Calculated properties

Measurements on Si (Fd-3m) at ambient pressure find a volume of 20.02 Å³/atom (diffraction). We ran r²SCAN+rVV10 on diamond-cubic Si (space group Fd-3m, #227) (at 1.5 GPa) and found that its volume per atom is 19.7 Å3/atom.